{"compound": "BaEr2NiO5 (barium erbium nickel oxide)", "space_group": "Immm, orthorhombic", "method": "HSE", "remark": "4f moments left out", "max. abs. magnetic moment per Ni atom (within atomic spheres) [μB]": 1.62, "experiment": "ordered moment = 1.54 μB (for Ni, 4 K, neutron powder diffraction)"}